Q: What does DFT-PBEsol give for WVS3Se [P3m1, #156]?
A: The magnetic moment per atom is 0.1 Bohr magnetons per atom.

Q: What does DFT-PBEsol give for Ca2VO3 [Immm, #71] (-1.6% uniaxial strain parallel to [010])?
A: The magnetic moment per atom is 0.0 Bohr magnetons per atom.

Task: estimate the BEEF-vdW result for paramontroseite vanadium dioxide.
Answer: magnetic moment per atom 0.3 Bohr magnetons per atom

Q: What does AM05 give for Fe6ZnGe [P4/mmm, #123] (biaxially strained by +0.8% in the (001) plane)?
A: The magnetic moment per atom is 1.8 Bohr magnetons per atom.

Q: What does hybrid DFT (HSE06) give for Fe7Al2 [P-3m1]?
A: The magnetic moment per atom is 2.1 Bohr magnetons per atom.

Task: estimate the hybrid DFT (HSE06) result for L21 Co2FeSi (biaxially strained by +2.25% in the (001) plane).
Answer: magnetic moment per atom 1.5 Bohr magnetons per atom
Experiment gives unstrained Co2FeSi (L2_1 Heusler, Fm-3m) a saturation moment per atom of 1.5 μB.

Task: estimate the HSEsol result for wolframite-type nickel molybdate (remark: not the ground state).
Answer: magnetic moment per atom 0.3 Bohr magnetons per atom

Q: What does LDA (VWN) give for Ni3Ga [Pm-3m, #221]?
A: The magnetic moment per atom is 0.1 Bohr magnetons per atom.
In experiments on Ni3Ga (Pm-3m), the saturation moment per atom is 0.122 μB (doped with 1 at.% Fe; printed per Fe atom, magnetization).

Task: estimate the SCAN result for 2H-VTe2 [P63/mmc].
Answer: magnetic moment per atom 0.3 Bohr magnetons per atom

Task: estimate the DFT (r2SCAN) result for Fe2Co3Ge [P-3m1, #164] (-3% uniaxial strain parallel to [0001]).
Answer: magnetic moment per atom 1.8 Bohr magnetons per atom

Task: estimate the hybrid DFT (HSE06) result for L12 Ni3Pd [Pm-3m].
Answer: magnetic moment per atom 0.7 Bohr magnetons per atom
Experimentally, Ni0.75Pd0.25 (alloy, Fm-3m) has a saturation moment per atom of 0.59 μB.

Task: estimate the r2SCAN+rVV10 result for Mn2IrGe [P4/mmm, #123].
Answer: magnetic moment per atom 1.8 Bohr magnetons per atom